{"compound": "Ca2OF2", "space_group": "P-3m1, No. 164", "method": "DFT-HSE06", "effective mass of electrons [m0]": 0.47}
{"compound": "γ-TeO2", "space_group": "P212121", "system": "-2% uniaxial strain along [001]", "method": "DFT-PBEsol", "effective mass of electrons [m0]": 0.61}
{"compound": "YSb2O4Cl", "space_group": "P4/mmm, No. 123", "method": "DFT-PBEsol", "effective mass of electrons [m0]": 0.25}
{"compound": "Si3Ge5O16", "space_group": "P1, No. 1", "system": "external pressure of 3 GPa", "method": "vdW-DF2", "effective mass of electrons [m0]": 0.45}
{"compound": "La2Zr2O7", "space_group": "Fd-3m", "system": "+2% biaxial strain in the (001) plane, other dimensions held", "method": "DFT-HSE06", "effective mass of electrons [m0]": 0.81}
{"compound": "K2NiF4-type Ca2GeO4", "space_group": "I4/mmm", "system": "+1.5% biaxial strain in the (001) plane", "method": "TASK", "effective mass of electrons [m0]": 0.49}
{"compound": "hcp Ar", "space_group": "P63/mmc", "system": "at 4 GPa", "method": "MS1", "effective mass of electrons [m0]": 0.50, "lab value": "Ar (solid, Fm-3m) at ambient pressure: electron mass = 0.5 m_e (from Wannier series of Xe impurity, impurity exciton spectra)"}
{"compound": "Sb4S2Se3Te", "space_group": "Pm, No. 6", "method": "DFT (LDA)", "remark": "doubtful: the gap is so narrow that the bands may be inverted", "effective mass of electrons [m0]": 0.18}
{"compound": "TiSiC2", "space_group": "R3m, No. 160", "system": "R3m configuration, 38% heteroatomic pairs", "method": "DFT-PBEsol", "effective mass of electrons [m0]": 0.92}
{"compound": "rhombohedral elemental sulfur", "system": "+2.25% (0001) biaxial strain", "method": "DFT-r2SCAN", "effective mass of electrons [m0]": 1.33}
{"compound": "Pb3Cd2S5", "space_group": "I4/mmm, No. 139", "method": "DFT-HSE06", "remark": "doubtful", "effective mass of electrons [m0]": 0.27}
{"compound": "SrHfGe2O6", "space_group": "F-43m, No. 216", "method": "DFT-PBEsol", "remark": "doubtful", "effective mass of electrons [m0]": 0.37}
{"compound": "Mg2Be3Se4Te", "space_group": "Imm2, No. 44", "method": "DFT-r2SCAN", "effective mass of electrons [m0]": 0.42}
{"compound": "cubic cadmium(II) selenide", "space_group": "F-43m, No. 216", "system": "+2.4% (110) biaxial strain, out-of-plane dimension fixed", "method": "AM05", "effective mass of electrons [m0]": 0.05, "lab value": "CdSe (F-43m): electron mass = 0.119 m_e (film, doped, 10.5 nm, 4.2 K, cyclotron resonance)"}
{"compound": "CaBiO3", "space_group": "R-3, No. 148", "method": "HLE17", "effective mass of electrons [m0]": 0.51}
{"compound": "ScAl6BN8", "space_group": "P3m1, No. 156", "method": "DFT-HSE06", "effective mass of electrons [m0]": 1.23}
{"compound": "Ga6Te2Se3S", "space_group": "P3m1", "method": "TASK", "effective mass of electrons [m0]": 0.21}
{"compound": "C10H10I4N2Zn", "space_group": "P2_1/c, No. 14", "method": "rVV10", "effective mass of electrons [m0]": 4.36}
{"compound": "MgSn2I6", "space_group": "C2/m, No. 12", "system": "lattice parameters set to MgGe2I6 values", "method": "MS-PBEl", "effective mass of electrons [m0]": 0.52}
{"compound": "SrPb5Te6", "space_group": "C2/m", "system": "+3% biaxial strain in the (001) plane", "method": "DFT-HSE06", "effective mass of electrons [m0]": 0.20}
{"compound": "C6H10Cl4N4Pd", "space_group": "P-1, No. 2", "method": "r²SCAN+D3(BJ)", "remark": "doubtful", "effective mass of electrons [m0]": 2.39}
{"compound": "β-Si3N4", "space_group": "P63/m", "method": "DFT (LDA)", "effective mass of electrons [m0]": 0.49, "lab value": "Si3N4 (amorphous): electron mass = 0.5 m_e (film, approximate value)"}
{"compound": "RaPbCl6", "space_group": "R-3, No. 148", "system": "lattice parameters set to RaSnCl6 values", "method": "DFT-r2SCAN", "effective mass of electrons [m0]": 1.31}
{"compound": "CB4Cl6O", "space_group": "R3m, No. 160", "system": "shear strain of +3% between the [0001] and [11-20] directions", "method": "PBEsol+D3(BJ)", "remark": "doubtful: the result may have an error that comes from the set-up or the analysis", "effective mass of electrons [m0]": 3.04}
{"compound": "Pb5CdSeTe5", "space_group": "P3m1, No. 156", "system": "-1.6% (0001) biaxial strain", "method": "DFT-r2SCAN", "effective mass of electrons [m0]": 0.21}
{"compound": "PdS6Br2", "space_group": "P-1, No. 2", "system": "-1% axial strain in the [001] direction", "method": "r²SCAN+rVV10", "effective mass of electrons [m0]": 1.24}
{"compound": "dialuminum tritelluride (Al2Te3)", "space_group": "Imm2, No. 44", "method": "GLLB-SC", "remark": "doubtful", "effective mass of electrons [m0]": 0.36}
{"compound": "C4H12Si", "space_group": "Pnma, No. 62", "method": "r²SCAN+D3(BJ)", "effective mass of electrons [m0]": 0.58}
{"compound": "Bi2O2Se", "space_group": "I4/mmm", "system": "-1.5% uniaxial strain along [100]", "method": "DFT-HSE06", "effective mass of electrons [m0]": 0.19, "lab value": "unstrained Bi2O2Se (body-centred tetragonal, I4/mmm): electron mass = 0.14 m_e (single crystal, in the basal plane, 10 K, ARPES)"}
{"compound": "Sn3Br4I2", "space_group": "P-3m1, No. 164", "system": "+2% (0001) biaxial strain, out-of-plane dimension fixed", "method": "r²SCAN+rVV10", "effective mass of electrons [m0]": 0.58}
{"compound": "InAl2GaP3Sb", "space_group": "Ima2, No. 46", "method": "DFT-r2SCAN", "effective mass of electrons [m0]": 0.22}
{"compound": "CsMg3CdAs3", "space_group": "Pmm2, No. 25", "method": "WC", "remark": "doubtful", "effective mass of electrons [m0]": 0.14}